Relaxed structures from a DFT study of interstitial N in PbZrO3 (Pbam)

They can include metastable forms and reference structures, such as a clean host or a free molecule. Learned potentials proposed many of the starting structures, and made any amorphous part.

A periodic cell (NO48Pb16Zr16, charge +3), relaxed in r2SCAN with forces of up to 0.13 eV/Å left:
81
Lattice="-5.9157 0 8.2202 5.9157 0 8.2202 0 11.8259 0" pbc="T T T"
O 0.225 2.818 1.874
O -0.212 9.071 1.881
O -0.018 5.841 1.967
Zr 1.468 4.44 2.053
Zr -1.358 7.257 2.118
O -0.015 0.043 2.441
Pb 1.155 1.477 4.038
O -1.369 1.869 4.097
Pb -1.779 4.281 4.149
O 1.678 4.315 4.114
O -1.141 7.621 4.117
O 1.341 10.01 4.078
Pb -1.025 10.342 4.068
Pb 1.783 7.35 4.157
O 0.003 0.048 5.737
O -3.005 6.021 5.848
O 3.019 11.8 5.851
O -3.04 0.063 6.038
Zr 4.385 1.463 6.149
Zr 1.447 4.442 6.137
O 2.87 6.088 6.099
Zr -1.448 7.388 6.102
Zr 1.506 10.372 6.149
Zr -1.555 1.443 6.155
O -2.717 3.173 6.246
O 2.855 8.867 6.227
Zr -4.453 4.366 6.254
O 0.05 5.963 6.259
Zr -4.409 10.384 6.31
O 0.152 2.887 6.353
O 3.142 3.099 6.384
O -2.994 8.918 6.523
O -0.105 8.999 6.5
Pb 1.624 7.245 7.94
Pb 1.184 1.676 8.124
Pb -1.448 10.132 8.1
O 1.267 10.895 8.126
O -1.207 1.259 8.217
O 4.7 1.264 8.215
Pb 4.213 4.263 8.218
Pb -1.608 4.465 8.2
O -4.052 4.707 8.226
O 1.78 4.721 8.229
O -1.702 7.065 8.234
O -4.791 10.739 8.239
Pb -4.742 1.503 8.317
O 4.162 7.545 8.285
Pb 4.63 10.083 8.271
Pb -4.068 7.294 8.353
O -2.985 8.911 9.954
O -0.044 8.984 9.974
O 0.213 2.835 10.053
O 3.206 3.169 10.113
Zr 1.253 10.619 10.05
O -2.659 3.241 10.188
Zr 1.459 4.416 10.229
Zr 4.328 1.411 10.288
Zr -1.561 1.498 10.258
Zr -1.387 7.417 10.292
Zr -4.369 10.365 10.273
O 2.889 0 10.444
O -3.078 0.148 10.421
O -0.048 5.848 10.437
O -3.079 6.121 10.473
O 2.89 6.069 10.595
O -0.066 0.059 10.746
O 2.721 8.96 10.663
N 2.489 9.012 11.937
Pb -1.71 4.332 12.21
O 1.62 9.937 12.23
O -1.303 1.958 12.33
O 1.593 4.332 12.346
Pb 1.151 1.502 12.391
Pb 1.401 6.787 12.42
O -1.582 7.655 12.353
Pb -1.47 10.317 12.618
O 0.022 11.814 13.878
O 0.022 5.91 14.318
Zr -1.418 7.369 14.431
O -0.188 9.092 14.48
O 0.204 2.796 14.598

A periodic cell (NO48Pb16Zr16, charge +3), relaxed in r2SCAN with forces of up to 0.31 eV/Å left:
81
Lattice="-5.9157 0 8.2202 5.9157 0 8.2202 0 11.8259 0" pbc="T T T"
O 0.031 0.006 1.835
O 0.287 2.777 1.993
Zr 1.376 4.57 2.03
Zr -1.452 7.356 2.02
O -0.243 9.031 2.021
O -0.046 5.907 2.244
Pb 1.296 1.632 3.814
Pb -1.189 10.144 3.931
Pb -1.848 4.455 4.017
O -1.079 1.419 4.101
O 1.643 4.004 4.083
Pb 1.815 7.456 4.102
O -1.656 7.69 4.077
O 1.185 10.38 4.105
O 2.927 5.913 5.761
O -2.843 2.975 5.972
O -2.853 5.795 5.952
O -2.949 0.038 6.147
Zr -1.46 1.463 6.053
Zr 1.442 4.445 6.119
Zr -1.467 7.486 6.067
O 2.746 8.738 6.128
Zr -4.349 10.391 6.131
Zr 4.339 1.423 6.185
O -0.037 5.902 6.176
O -0.222 9.069 6.181
Zr 1.518 10.381 6.157
O 2.867 0.068 6.265
O 3.176 3.13 6.259
O -3.15 8.729 6.288
O 0.094 2.873 6.49
O -0.021 0.068 6.696
Pb -1.543 4.798 7.758
Pb 1.361 1.535 8.092
Pb -4.916 1.398 8.168
Pb 4.141 4.195 8.247
O 1.797 4.532 8.203
O -4.255 4.722 8.237
O -1.755 7.198 8.197
O 4.126 7.299 8.207
Pb 1.691 7.609 8.168
Pb -4.197 7.702 8.199
O 1.355 10.01 8.217
O -4.586 10.163 8.223
Pb -1.121 10.295 8.17
Pb 4.799 10.287 8.208
O 4.536 1.681 8.252
O -1.811 1.709 8.374
N -2.682 2.614 8.659
O -2.753 2.845 9.934
O 0.085 11.765 9.856
O 0.086 2.798 10.027
Zr 1.355 4.39 10.233
O -3.192 8.683 10.233
O -2.894 0.045 10.343
Zr 4.357 1.411 10.293
O 3.131 3.064 10.313
Zr -1.449 7.344 10.253
O 2.679 8.604 10.263
O -0.218 8.985 10.304
Zr 1.567 10.326 10.276
Zr -4.315 10.419 10.273
O 3.046 11.713 10.287
O 0.054 5.964 10.357
Zr -1.208 1.24 10.51
O 2.948 5.864 10.63
O -2.919 5.826 10.669
Pb 1.682 7.327 12.081
O 1.493 4.178 12.317
O -1.62 7.671 12.326
O 1.209 10.292 12.323
O -1.181 1.569 12.421
Pb -1.175 9.99 12.364
Pb -1.714 4.54 12.475
Pb 1.452 1.804 12.696
O -0.121 5.821 14.207
Zr 1.405 4.512 14.442
Zr -1.442 7.368 14.404
O -0.203 8.998 14.417
O 0.25 2.776 14.498
O -0.018 11.818 14.662

A periodic cell (NO96Pb32Zr32, charge +5), relaxed in r2SCAN:
161
Lattice="0 11.8259 -8.2202 0 -11.8259 -8.2202 -11.8314 0 -8.2202" pbc="T T T"
O -8.771 -0.092 -22.431
O -11.757 0.027 -22.22
O -10.189 4.059 -20.552
O -10.458 -1.835 -20.54
Pb -10.648 1.461 -20.509
O -5.869 0.008 -19.03
O -11.8 0.012 -18.876
O -11.828 -5.913 -18.621
Zr -7.375 1.44 -18.595
Zr -10.439 -7.397 -18.502
Zr -10.287 -1.461 -18.495
O -8.813 -0.013 -18.541
Zr -10.374 4.43 -18.48
O -11.635 2.814 -18.287
O -11.693 -9.008 -18.226
O -9.042 -3.092 -18.211
O -6.056 -2.855 -18.136
O -8.665 3.006 -18.134
O -5.766 2.829 -18.041
Pb -10.574 1.52 -16.452
Pb -7.607 4.411 -16.473
Pb -10.093 7.443 -16.451
Pb -10.645 -10.253 -16.415
Pb -7.708 -7.418 -16.446
O -10.047 -7.087 -16.448
O -7.677 -4.752 -16.431
Pb -10.126 -4.448 -16.4
Pb -7.495 -1.855 -16.445
O -10.661 -1.145 -16.438
O -5.023 -0.823 -16.421
O -6.786 0.696 -16.416
O -1.131 1.02 -16.439
Pb -4.357 2.315 -16.439
O -10.088 4.821 -16.438
O -7.672 7.13 -16.441
O -10.65 10.634 -16.439
N -5.514 0.371 -15.945
O -5.845 2.95 -14.868
O -2.987 2.822 -14.827
O -11.755 -8.949 -14.685
O -3.159 -3.17 -14.678
O -9.039 -3.082 -14.661
O -6.054 -2.835 -14.702
O -8.72 3.051 -14.726
O -8.712 -8.761 -14.637
O -0.214 -2.808 -14.551
O -5.666 0.212 -14.575
O -11.631 2.804 -14.579
O -9.101 8.687 -14.59
Zr -7.449 -10.348 -14.394
Zr -10.418 -7.398 -14.367
Zr -4.493 -7.409 -14.38
Zr -7.315 -4.466 -14.366
Zr -10.281 -1.443 -14.368
O -2.828 -0.215 -14.373
O -8.827 0.027 -14.353
Zr -1.515 1.355 -14.371
Zr -10.397 4.452 -14.4
Zr -7.363 7.409 -14.371
Zr -10.293 10.355 -14.397
O -11.804 -5.897 -14.336
Zr -4.327 -1.624 -14.302
Zr -7.492 1.56 -14.312
Zr -4.528 4.565 -14.279
O -5.899 -5.926 -14.192
O -2.837 5.724 -14.18
O -5.891 5.992 -14.184
O -8.848 -5.935 -14.036
O -2.963 -5.939 -13.965
O -8.848 5.884 -13.984
Pb -7.191 10.4 -12.482
Pb -7.714 -7.353 -12.39
O -4.613 -1.7 -12.363
O -7.163 1.675 -12.379
O -1.372 1.819 -12.359
O -7.306 -9.976 -12.325
O -4.322 -7.805 -12.319
Pb -4.095 -4.507 -12.335
Pb -10.044 -4.407 -12.322
O -1.652 -4.101 -12.335
O -7.579 -4.037 -12.338
O -10.444 -1.844 -12.341
Pb -1.116 -1.537 -12.346
Pb -10.699 1.501 -12.347
O -4.281 4.026 -12.336
O -10.204 4.067 -12.329
Pb -10.045 7.414 -12.339
O -7.561 7.759 -12.311
O -4.508 9.937 -12.333
Pb -7.75 4.529 -12.247
Pb -1.71 4.456 -12.163
Pb -4.112 7.48 -12.229
Pb -7.188 -1.558 -12.066
Pb -4.604 1.519 -12.034
O -8.841 -5.943 -10.651
O -11.815 -0.018 -10.668
O -2.938 -5.978 -10.644
O -5.89 -0.006 -10.564
O -8.852 5.882 -10.64
O -2.955 5.865 -10.618
O -5.912 -5.895 -10.482
O -0.028 5.854 -10.459
Zr -4.482 -7.282 -10.373
O -8.785 -0.103 -10.443
O -3.002 0.044 -10.437
O -5.914 5.898 -10.425
Zr -4.453 10.371 -10.372
Zr -7.368 -4.461 -10.27
Zr -1.402 -4.438 -10.291
Zr -10.316 -1.479 -10.265
Zr -4.363 -1.47 -10.253
Zr -7.456 1.441 -10.26
Zr -1.497 1.446 -10.271
Zr -4.49 4.451 -10.267
Zr -7.337 7.376 -10.286
O -6.181 -2.748 -10.164
Zr -1.413 7.37 -10.25
O -9.086 -3.128 -10.085
O -3.182 -3.136 -10.072
O -0.184 -2.817 -10.053
O -5.646 2.724 -10.146
O -8.673 3.07 -10.08
O -2.744 3.087 -10.108
O -0.193 8.987 -10.111
O -3.216 8.681 -10.047
O -2.96 -8.957 -9.817
Pb -4.225 7.346 -8.285
O -4.212 -7.149 -8.223
O -1.788 -4.764 -8.234
Pb -4.148 -4.374 -8.214
Pb -7.156 -1.509 -8.22
Pb -1.174 -1.536 -8.202
O -4.725 -1.216 -8.221
O -7.093 1.149 -8.224
O -1.193 1.139 -8.216
Pb -4.691 1.494 -8.214
Pb -1.72 4.356 -8.243
O -4.154 4.695 -8.22
O -1.756 7.006 -8.221
Pb -1.261 10.327 -8.216
Pb -1.668 -7.266 -8.05
O -3.176 -3.16 -6.397
O -0.17 -2.834 -6.4
O -5.707 2.771 -6.375
O -2.736 3.107 -6.351
O -6.158 -2.756 -6.338
Zr -4.375 -1.491 -6.178
Zr -1.514 1.452 -6.168
Zr -1.411 7.366 -6.186
Zr -1.413 -4.433 -6.143
O -2.987 0.012 -5.984
O -0.046 5.855 -5.966
O -5.883 0.004 -5.775
O 0 -0.013 -5.772
Pb -4.615 1.407 -4.25
Pb -1.685 4.46 -4.272
O -1.68 -4.159 -4.115
Pb -1.153 -1.485 -4.086
O -1.357 1.821 -4.077
O -2.922 -0.104 -2.118
Zr -1.511 1.4 -2.042

A periodic cell (NO48Pb16Zr16, charge +5), relaxed in r2SCAN with forces of up to 0.35 eV/Å left:
81
Lattice="-5.9157 0 8.2202 5.9157 0 8.2202 0 11.8259 0" pbc="T T T"
O -0.295 9.143 1.882
Zr -1.401 7.33 2.049
O 0.002 5.817 2.171
O 0.235 2.517 2.306
O 0.158 0.403 2.505
N 0.803 1.463 2.758
O -1.829 1.723 4.022
Pb -1.794 4.498 4.092
O -1.593 7.777 4.09
O 1.306 10.015 4.065
Pb -1.188 10.092 4.127
O 1.775 3.855 4.151
Pb 1.813 7.487 4.193
Pb 1.838 1.738 4.987
O 0.258 0.293 5.598
O 3.036 5.825 5.817
O -2.89 5.883 5.79
O 0.085 6.049 5.935
Zr -1.484 1.472 6.011
O 2.896 0.103 6.144
Zr -4.419 10.286 6.149
O -3.005 0.036 6.196
O 0.199 2.872 6.197
Zr 1.404 4.591 6.225
Zr -1.452 7.392 6.188
O -0.298 9.18 6.217
Zr 1.503 10.338 6.158
O 2.733 8.731 6.321
O 3.067 2.994 6.433
O -3.151 8.724 6.373
O -2.78 3.03 6.455
Pb -4.158 1.26 8.015
Pb -4.192 7.341 8.133
O -1.241 1.163 8.169
Pb -1.743 4.277 8.197
Pb 4.115 4.527 8.191
O -4.158 4.787 8.228
O 1.739 4.854 8.228
O -1.77 7.053 8.218
O 4.123 7.088 8.212
Pb 4.655 10.227 8.191
Pb -1.347 10.325 8.246
O -4.812 10.686 8.232
O 1.055 10.67 8.18
O 4.832 1.193 8.333
Pb 1.733 7.456 8.267
Pb 1.09 1.374 8.38
O -2.914 2.978 9.843
O 3.066 3.148 9.919
O -3.195 8.631 10.048
O 2.719 8.7 10.081
O -0.291 9.049 10.077
O -2.986 11.747 10.128
O 2.747 0.02 10.237
Zr 4.027 1.477 10.204
O 0.058 2.856 10.206
Zr -4.326 10.209 10.244
Zr -1.601 1.443 10.312
Zr 1.368 4.447 10.307
Zr -4.315 4.514 10.32
Zr -1.417 7.35 10.278
Zr 1.421 10.269 10.264
O 0.106 6.025 10.472
O -0.068 0.043 10.643
O 3.01 5.901 10.635
O -2.886 5.81 10.688
Pb 1.763 7.358 12.248
O 1.732 4.083 12.316
O -1.645 7.741 12.33
O 1.289 10.027 12.327
Pb -1.199 10.395 12.315
Pb 1.343 1.472 12.351
O -1.992 1.674 12.372
Pb -1.675 4.388 12.505
O -0.019 0.002 14.006
O 0.04 5.926 14.239
O 0.14 2.859 14.329
Zr -1.396 7.383 14.349
Zr 1.463 4.45 14.378
Zr -1.321 1.454 14.583
O -0.194 9.006 14.641

A periodic cell (NO48Pb16Zr16, charge +5), relaxed in r2SCAN with forces of up to 0.46 eV/Å left:
81
Lattice="-5.9157 0 8.2202 5.9157 0 8.2202 0 11.8259 0" pbc="T T T"
O 0.461 2.818 1.69
O -0.257 9.106 1.82
Zr -1.472 7.436 2.064
Zr 1.512 4.833 2.179
O 0.04 6.073 2.246
O 0.051 0.066 2.452
Pb -1.165 10.315 4.047
O -1.357 1.814 4.11
O 1.563 4.065 4.074
Pb -1.814 4.358 4.104
O -1.623 7.765 4.125
O 1.314 10.027 4.136
Pb 1.851 7.603 4.163
Pb 1.163 1.371 4.361
O 2.908 5.952 5.83
O -0.144 11.745 5.847
O -3.045 6.004 5.907
O 2.754 0.149 6.059
Zr 4.258 1.442 6.09
Zr 1.443 4.446 6.11
Zr -1.423 7.387 6.132
Zr -1.526 1.521 6.2
O -0.154 5.735 6.223
Zr 1.49 10.317 6.227
O -3.228 0.227 6.293
O 3.257 3.188 6.345
Zr -4.402 4.491 6.274
O 0.273 2.718 6.364
O -2.67 3.207 6.387
O 2.864 8.796 6.375
O -0.083 8.905 6.436
O -2.989 8.868 6.509
Pb -4.876 0.986 7.523
Pb -1.557 4.604 8.052
Pb -1.286 10.303 8.14
O -1.171 1.196 8.25
O 4.829 1.194 8.213
Pb 1.244 1.509 8.223
Pb 4.164 4.413 8.244
O 1.803 4.691 8.222
O 4.141 7.041 8.228
Pb 1.725 7.331 8.174
Pb -4.149 7.486 8.205
Pb 4.618 10.214 8.195
O 1.167 10.721 8.233
O -4.745 10.805 8.234
O -4.097 4.787 8.325
O -1.751 7.049 8.251
N -4.426 2.147 9.563
O -3.334 2.669 9.886
O 2.703 8.673 10.027
O 0.138 2.853 10.148
O 3.22 3.075 10.126
O -3.211 8.684 10.123
O -0.286 9.132 10.118
Zr 1.521 10.306 10.234
Zr -1.384 1.303 10.299
Zr 4.338 1.335 10.295
Zr 1.455 4.438 10.277
Zr -1.373 7.403 10.271
Zr -4.39 10.393 10.316
O 0.142 6.024 10.402
O 2.989 11.751 10.389
O -2.813 11.675 10.459
O 2.997 5.893 10.649
O 0.071 0.031 10.657
O -2.766 5.854 10.698
Pb 1.745 7.243 12.198
Pb -1.263 10.261 12.168
Pb 1.23 1.638 12.28
O -1.357 1.854 12.33
O 1.347 9.97 12.306
O 1.622 4.115 12.374
O -1.59 7.769 12.354
Pb -1.603 4.51 12.56
O -0.088 11.755 14.145
O -0.135 5.722 14.248
Zr 1.485 10.177 14.258
Zr -1.416 7.347 14.41
O 0.384 2.655 14.615
O -0.037 8.876 14.751

A periodic cell (NO96Pb32Zr32, atomic moments summing to 0.8 μB), relaxed in r2SCAN:
161
Lattice="0 11.8259 -8.2202 0 -11.8259 -8.2202 -11.8314 0 -8.2202" pbc="T T T"
O -8.862 -0.008 -22.486
O -11.82 0.011 -22.215
O -10.497 -1.838 -20.543
Pb -10.674 1.462 -20.53
O -10.187 4.078 -20.543
O -11.826 -0.003 -18.865
O -5.91 -0.01 -18.868
O -11.829 -5.926 -18.639
O -8.868 -0.005 -18.642
Zr -10.401 -7.389 -18.498
Zr -10.288 -1.471 -18.491
Zr -7.446 1.458 -18.492
Zr -10.402 4.448 -18.49
O -11.624 2.808 -18.251
O -11.637 -9.015 -18.247
O -9.06 -3.101 -18.241
O -6.108 -2.822 -18.25
O -5.72 2.813 -18.246
O -8.674 3.09 -18.245
Pb -4.692 1.519 -16.452
Pb -10.64 -10.291 -16.397
Pb -7.666 -7.453 -16.427
O -10.045 -7.084 -16.437
O -7.684 -4.786 -16.436
Pb -10.081 -4.391 -16.442
Pb -7.125 -1.529 -16.441
O -4.734 -1.16 -16.437
O -10.644 -1.14 -16.433
O -7.09 1.125 -16.433
O -1.185 1.131 -16.43
Pb -10.612 1.521 -16.442
Pb -7.653 4.384 -16.444
O -10.05 4.773 -16.436
O -7.693 7.067 -16.436
Pb -10.069 7.447 -16.428
O -10.739 10.614 -16.413
O -5.7 2.814 -14.683
O -11.65 -8.998 -14.609
O -8.674 -8.74 -14.622
O -9.063 -3.106 -14.624
O -3.155 -3.116 -14.631
O -6.107 -2.821 -14.614
O -0.218 -2.814 -14.564
O -11.628 2.812 -14.616
O -8.671 3.092 -14.622
O -2.76 3.091 -14.619
O -9.064 8.726 -14.619
Zr -7.436 -10.368 -14.388
Zr -10.4 -7.383 -14.374
Zr -4.479 -7.378 -14.374
Zr -7.333 -4.464 -14.382
Zr -10.297 -1.477 -14.371
Zr -4.363 -1.477 -14.385
Zr -7.437 1.467 -14.372
Zr -1.535 1.461 -14.372
Zr -4.487 4.443 -14.391
Zr -10.4 4.453 -14.383
Zr -7.336 7.374 -14.376
Zr -10.297 10.361 -14.388
O -11.814 -5.908 -14.227
O -5.904 -5.917 -14.236
O -8.862 -0.01 -14.187
O -2.939 -0.02 -14.239
O -11.828 5.909 -14.234
O -5.92 5.9 -14.231
O -8.856 -5.934 -14.018
O -2.951 -5.918 -13.989
O -11.828 -0.003 -14.006
O -5.904 -0.011 -14.004
O -8.876 5.919 -14.015
O -2.952 5.906 -14.008
O -10.637 -1.966 -12.367
Pb -7.045 -1.508 -12.383
Pb -10.693 1.502 -12.377
Pb -4.726 1.486 -12.364
O -7.096 1.953 -12.367
Pb -4.755 -10.351 -12.324
O -7.238 -9.998 -12.323
O -4.267 -7.752 -12.319
Pb -7.709 -7.392 -12.316
Pb -1.797 -7.385 -12.314
Pb -10.048 -4.467 -12.342
Pb -4.108 -4.45 -12.316
O -7.542 -4.1 -12.33
O -1.638 -4.085 -12.319
O -4.551 -1.844 -12.329
Pb -1.143 -1.494 -12.328
O -1.321 1.836 -12.321
O -10.194 4.087 -12.33
O -4.283 4.064 -12.335
Pb -1.791 4.433 -12.346
Pb -7.686 4.457 -12.334
Pb -10.024 7.379 -12.321
Pb -4.113 7.383 -12.349
O -7.548 7.737 -12.323
O -4.579 9.977 -12.321
Pb -7.063 10.354 -12.319
N -8.865 -0.007 -11.115
O -11.813 0.007 -10.654
O -5.926 -0.024 -10.655
O -2.955 5.909 -10.667
O -8.864 -5.92 -10.63
O -2.954 -5.916 -10.648
O -8.873 5.91 -10.631
O -5.912 -5.917 -10.417
O -2.959 0.004 -10.41
O -5.907 5.905 -10.426
O -0.003 5.905 -10.429
Zr -1.532 -10.372 -10.274
Zr -4.489 -7.382 -10.273
Zr -1.415 -4.456 -10.271
Zr -7.334 -4.445 -10.277
Zr -10.374 -1.519 -10.292
Zr -4.376 -1.466 -10.276
Zr -7.358 1.507 -10.291
Zr -1.535 1.462 -10.271
Zr -4.473 4.451 -10.279
Zr -7.334 7.37 -10.27
Zr -1.431 7.364 -10.28
Zr -4.37 10.353 -10.27
O -8.67 3.067 -10.053
O -2.756 -8.734 -10.025
O -9.063 -3.079 -10.05
O -3.144 -3.1 -10.024
O -6.088 -2.833 -10.014
O -0.184 -2.826 -10.026
O -5.694 2.806 -10.044
O -2.745 3.108 -10.036
O -3.157 8.709 -10.036
O -0.205 9.004 -10.043
O -8.87 -0.004 -9.733
Pb -1.736 -7.448 -8.222
O -4.121 -7.047 -8.221
O -1.783 -4.793 -8.221
Pb -4.171 -4.388 -8.225
Pb -7.091 -1.543 -8.179
Pb -1.212 -1.533 -8.23
O -4.717 -1.137 -8.208
O -1.17 1.149 -8.217
O -6.993 1.196 -8.193
Pb -4.666 1.523 -8.176
Pb -1.727 4.38 -8.214
O -4.125 4.77 -8.219
O -1.778 7.045 -8.22
Pb -4.174 7.434 -8.215
Pb -1.233 10.29 -8.176
O -0.202 -2.826 -6.463
O -3.144 -3.103 -6.401
O -6.088 -2.834 -6.385
O -2.747 3.103 -6.408
O -5.689 2.807 -6.348
Zr -1.418 -4.454 -6.171
Zr -4.367 -1.472 -6.152
Zr -1.537 1.466 -6.165
Zr -1.424 7.368 -6.154
O -2.959 0.006 -6.016
O -5.909 -0.018 -5.771
O -1.625 -4.076 -4.116
Pb -1.176 -1.494 -4.143
O -1.347 1.833 -4.109
O -2.952 -0.009 -2.194

A periodic cell (NO48Pb16Zr16, atomic moments summing to 0.8 μB), relaxed in r2SCAN with forces of up to 0.17 eV/Å left:
81
Lattice="-5.9157 0 8.2202 5.9157 0 8.2202 0 11.8259 0" pbc="T T T"
O -0.138 8.925 1.821
O 0.2 2.758 1.857
Zr 1.429 4.46 2.057
Zr -1.427 7.358 2.062
O -0.067 5.834 2.19
O -0.078 11.752 2.389
Pb 1.096 1.567 3.98
O -1.346 1.805 4.097
O 1.611 4.028 4.102
Pb -1.829 4.429 4.087
O -1.632 7.712 4.119
O 1.359 9.996 4.113
Pb -1.262 10.421 4.057
Pb 1.765 7.369 4.23
O 2.942 5.886 5.743
O -2.988 5.901 5.797
O -0.18 11.661 5.804
O -2.988 0.004 5.96
O 0.004 5.881 6.017
O 2.463 0.487 6.089
N 3.405 11.311 6.131
Zr -1.527 1.433 6.16
Zr 1.427 4.398 6.174
Zr -1.446 7.334 6.164
Zr 1.413 10.295 6.161
Zr -4.389 10.363 6.164
O 2.629 8.555 6.349
O 0.228 2.737 6.373
O -2.788 3.067 6.404
O 3.242 3.205 6.356
O -3.126 8.747 6.434
O -0.152 8.898 6.494
O -1.196 1.136 8.218
O 4.702 1.117 8.219
Pb -4.659 1.518 8.239
Pb -1.77 4.335 8.227
Pb 4.17 4.396 8.228
O 1.766 4.742 8.22
O -4.164 4.756 8.216
O -1.801 7.001 8.222
O 4.124 7.037 8.217
Pb -4.159 7.448 8.233
Pb 1.686 7.411 8.223
Pb -1.267 10.265 8.222
O -4.765 10.678 8.208
O 1.201 10.691 8.214
Pb 1.163 1.522 8.309
Pb 4.705 10.283 8.284
O 0.106 2.862 10.04
O -2.832 3.035 9.98
O -3.113 8.764 9.958
O -0.193 8.984 10.012
O 3.113 3.078 10.065
O 2.773 8.719 10.061
Zr 4.352 1.464 10.25
Zr -1.558 1.45 10.297
Zr 1.388 4.439 10.288
Zr -1.459 7.351 10.284
Zr -4.395 10.332 10.29
Zr 1.508 10.322 10.256
O -3.007 0.007 10.377
O 0.013 5.943 10.433
O 2.94 11.804 10.478
O 0.029 0.024 10.623
O -2.988 5.901 10.63
O 2.936 5.899 10.659
Pb 1.253 1.38 12.303
O -1.42 1.785 12.337
O 1.606 4.079 12.335
Pb 1.797 7.356 12.289
O -1.66 7.764 12.323
O 1.329 9.964 12.322
Pb -1.122 10.286 12.333
Pb -1.791 4.424 12.442
O 0.132 0.085 13.954
O -0.067 5.872 14.228
Zr -1.454 1.493 14.38
Zr 1.411 4.444 14.382
Zr -1.466 7.384 14.395
O 0.166 2.824 14.648
O -0.275 9.069 14.562

A periodic cell (NO48Pb16Zr16, charge +4, atomic moments summing to 0.8 μB), relaxed in r2SCAN with forces of up to 0.13 eV/Å left:
81
Lattice="-5.9157 0 8.2202 5.9157 0 8.2202 0 11.8259 0" pbc="T T T"
O -0.223 9.041 1.828
O 0.201 2.764 1.877
Zr -1.38 7.478 2.038
Zr -1.415 1.337 2.1
Zr 1.329 4.468 2.07
O 0.128 6.105 2.245
O -0.019 11.787 2.478
Pb 1.692 7.404 3.917
O -1.372 1.849 4.114
O 1.599 4.151 4.147
O -1.757 7.561 4.073
O 1.33 9.976 4.135
Pb 1.177 1.593 4.209
Pb -1.176 10.371 4.258
Pb -1.606 4.393 4.57
O -0.003 0.025 5.822
O 3.019 5.836 5.99
O -2.982 5.915 5.992
O -0.088 5.886 6.032
O -2.9 11.77 5.98
O 2.923 0.049 6.117
Zr -1.565 1.446 6.183
Zr 4.378 1.449 6.171
Zr -1.454 7.427 6.183
Zr -4.405 10.424 6.2
Zr 1.529 10.374 6.152
O 0.15 2.828 6.29
O -2.811 3.118 6.334
Zr 1.366 4.478 6.253
O -3.21 8.711 6.257
O -0.22 9.046 6.335
O 3.105 3.105 6.48
O 2.787 8.774 6.529
Pb 4.355 4.692 7.469
O -1.192 1.153 8.235
Pb 1.196 1.457 8.169
Pb -4.735 1.639 8.212
O 4.124 6.951 8.242
O -1.795 7.184 8.226
Pb -4.24 7.41 8.186
Pb 1.688 7.43 8.184
Pb -1.243 10.349 8.222
Pb 4.688 10.379 8.193
O -4.729 10.698 8.243
O 1.125 10.695 8.233
O 4.763 1.087 8.251
Pb -1.872 4.494 8.301
O -4.212 4.729 8.25
O 1.62 4.755 8.286
N 3.938 4.368 9.86
O 3.239 3.274 10.009
O 0.173 2.771 10.118
O -2.796 3.113 10.133
O 2.667 8.592 10.079
O -0.28 9.113 10.125
O -3.278 8.648 10.156
Zr -1.578 1.469 10.297
Zr 1.157 4.46 10.29
O 3.288 5.398 10.316
Zr -1.481 7.451 10.269
Zr -4.389 10.374 10.294
Zr 1.532 10.354 10.263
O 2.878 0.088 10.405
O -0.063 5.981 10.41
O -2.889 11.741 10.438
O -2.938 5.871 10.589
O 0.019 0.021 10.681
Pb 1.178 1.409 12.241
Pb -1.9 4.414 12.187
Pb -1.199 10.403 12.195
O 1.609 4.234 12.294
O -1.672 7.738 12.342
O 1.332 10.008 12.331
O -1.371 1.806 12.361
Pb 1.757 7.646 12.46
O 0.071 0.121 14.065
Zr 1.449 4.498 14.315
Zr -1.494 7.549 14.33
O -0.095 5.919 14.434
O -0.178 9.04 14.631
O -0.029 3.067 14.823

A periodic cell (NO48Pb16Zr16, charge +4, atomic moments summing to 0.9 μB), relaxed in r2SCAN with forces of up to 0.21 eV/Å left:
81
Lattice="-5.9157 0 8.2202 5.9157 0 8.2202 0 11.8259 0" pbc="T T T"
O -0.188 9.022 1.901
O 0.236 2.741 1.951
Zr 1.363 4.541 1.99
Zr -1.419 7.381 2.035
O -0.03 5.898 2.359
O -0.06 11.798 2.381
Pb 1.497 1.482 3.88
Pb -1.151 10.263 3.94
O 1.778 3.962 4.04
O -1.73 1.913 4.139
Pb -1.704 4.613 4.122
O -1.654 7.68 4.109
O 1.306 9.993 4.1
Pb 1.784 7.509 4.166
O -2.926 5.819 5.883
O 3.021 5.81 5.859
O -0.078 11.719 5.926
O -3.106 0.21 6.013
Zr -1.328 1.385 6.002
Zr 1.472 4.403 6.045
O 2.984 11.789 5.974
Zr 4.385 1.469 6.112
O -0.015 5.865 6.057
Zr -1.439 7.4 6.135
Zr -4.346 10.387 6.158
Zr 1.565 10.362 6.166
O 2.762 8.677 6.289
O 0.098 2.844 6.38
O -3.118 8.758 6.373
O -0.113 8.907 6.462
O 3.012 2.967 6.564
O -2.727 3.063 7.053
O 4.55 1.146 8.219
Pb -4.967 1.3 8.216
O -1.727 1.456 8.218
Pb 1.583 1.745 8.219
N -2.723 2.384 8.218
Pb 4.077 4.435 8.217
O 1.575 4.667 8.217
Pb -0.997 4.785 8.219
O -4.571 4.858 8.218
O -1.747 7.124 8.218
O 4.197 7.121 8.219
Pb -4.145 7.493 8.219
Pb 1.697 7.506 8.222
Pb -1.099 10.148 8.22
Pb 4.677 10.259 8.222
O 1.304 10.546 8.217
O -4.75 10.61 8.218
O -2.727 3.063 9.381
O 3.014 2.97 9.872
O -0.11 8.905 9.971
O 0.097 2.846 10.054
O 2.768 8.683 10.144
O -3.112 8.764 10.059
Zr 4.386 1.469 10.325
Zr -1.44 7.4 10.302
Zr -4.345 10.387 10.279
Zr 1.565 10.363 10.271
O -3.108 0.212 10.423
Zr -1.328 1.385 10.435
Zr 1.472 4.404 10.392
O -0.016 5.864 10.373
O -2.927 5.82 10.55
O -0.079 11.719 10.508
O 2.978 11.795 10.461
O 3.017 5.814 10.578
O -1.728 1.914 12.298
Pb -1.704 4.615 12.312
Pb 1.786 7.509 12.28
O -1.654 7.68 12.327
O 1.306 9.995 12.336
O 1.774 3.962 12.395
Pb -1.153 10.264 12.499
Pb 1.498 1.478 12.556
O -0.028 5.901 14.078
O -0.057 11.799 14.056
Zr 1.362 4.54 14.446
Zr -1.42 7.382 14.402
O 0.235 2.741 14.487
O -0.192 9.025 14.534
